DFT results

Task: estimate the DD-r2SCANH with spin-orbit coupling result for Li2CdCl4 (Imma).
Answer: calculated band gap 6.98 eV

Task: estimate the hybrid DFT (HSE06) result for BiZn2VO6 (bismuth zinc vanadium oxide) (P-1).
Answer: calculated band gap 4.04 eV
Measurements on BiZn2VO6 (P-1) find a band gap of 2.4 eV (powder, diffuse reflectance).

Task: estimate the hybrid DFT (HSE06) result for Bi2SnS4 (bismuth tin sulfide) (R-3m).
Answer: calculated band gap 1.03 eV
Experiment gives Bi2SnS4 (hexagonal) a band gap of 0.54 eV.

Q: What does HSEsol give for NaNbO3 (sodium niobium oxide) (R3c)?
A: The calculated band gap is 4.23 eV.
Experiment gives NaNbO3 (orthorhombic perovskite, Pbcm) a band gap of 3.45 eV.

Task: estimate the DFT (r2SCAN) result for BiAlO3 (bismuth aluminum oxide) (Pcca).
Answer: calculated band gap 2.81 eV

Q: What does DFT (r2SCAN) give for Nb3GeC (Cmcm)?
A: The calculated band gap is 0.00 eV.

Task: estimate the B3LYP result for La16Bi15ScO48 (lanthanum bismuth scandium oxide) (R3).
Answer: calculated band gap 4.79 eV

Q: What does DFT (r2SCAN) give for weberite-type La3TaO7 (Cmcm)?
A: The calculated band gap is 3.98 eV.
When it is measured, the band gap is 4.6 eV (orthorhombic weberite).

Task: estimate the r2SCANh result for PbMg3Ga8Sn4N16 (I-4m2).
Answer: calculated band gap 0.57 eV

Q: What does DFT (r2SCAN) give for Sc5In intermetallic (Cmmm)?
A: The calculated band gap is 0.00 eV.

Task: estimate the GW (G0W0@r2SCAN) result for NaMgAs (sodium magnesium arsenide) (P4/nmm) (start: r²SCAN).
Answer: calculated band gap 2.33 eV

Task: estimate the hybrid DFT (HSE06) result for ordered Mg0.8Zn0.2O (I4/m).
Answer: calculated band gap 5.27 eV

Q: What does an optimally tuned hybrid with spin-orbit coupling give for Cs3VSe4 (cesium vanadium selenide) (I-43m)?
A: The calculated band gap is 3.18 eV.

Task: estimate the DFT (r2SCAN) result for La2Pd6P3 (lanthanum palladium phosphide) (P-62m).
Answer: calculated band gap 0.00 eV

Q: What does HSEsol give for Cs5AsS4Cl2 (Amm2)?
A: The calculated band gap is 3.40 eV.

Task: estimate the B3LYP result for Mg8Hg7ZnO16 (magnesium mercury zinc oxide) (C2/m).
Answer: calculated band gap 3.82 eV